Calculated properties

According to r2SCAN+rVV10, pyrochlore-type La2Zr2O7 has a modulus of rigidity (Hill average) of 90.43 GPa, a Young's modulus E in the Hill approximation of 231.1 GPa, an elastic tensor component C11 of 285.5 GPa, an elastic tensor component C12 of 117.5 GPa and an elastic tensor component C44 of 94.97 GPa. In the lab, it shows a shear modulus of 94.2 GPa (pyrochlore, ceramic, 298 K, fully dense value, ultrasonic pulse-echo) and a Young's modulus of 239 GPa (powder).
At the SevenNet-l3i5 (machine-learned potential) level, ordered Ga0.5Al0.5Sb (space group Pmc21) shows a modulus of rigidity (Hill average) of 17.53 GPa, a Young's modulus E in the Hill approximation of 45.72 GPa, a ν (Hill average) of 0.304, a calculated Vickers hardness (empirical relation) of 2.648 GPa, a speed of sound (longitudinal, polycrystalline) of 3.637 km/s and a polycrystalline shear wave velocity of 1.931 km/s. In experiments on Ga0.5Al0.5Sb (alloy, F-43m), the Knoop hardness is 335 kgf/mm² (polycrystal).
According to GFN1-xTB (tight binding), InGa2Al2AsP4 (space group Cm) has a modulus of rigidity (Hill average) of 34.68 GPa, a Young's modulus E in the Hill approximation of 89.19 GPa, a highest phonon frequency at q = 0 for the cell used in the calculation of 412.2 1/cm, a ν (Hill average) of 0.286, a calculated Vickers hardness (empirical relation) of 5.236 GPa and a speed of sound (longitudinal, polycrystalline) of 5.575 km/s.
According to PET-OMat-S (machine-learned potential), ordered In0.5Al0.5N (space group R-3m) has a modulus of rigidity (Hill average) of 118.4 GPa and a Young's modulus E in the Hill approximation of 293.8 GPa.